CsCr5S8 (C2/m): theory against experiment

### Volume
| source | value | notes |
|---|---|---|
| GGA-PBE | 19.23 Å³/atom | calculated |
| r²SCAN | 19.31 Å³/atom | calculated |
| expt. | 18.73 Å³/atom | diffraction |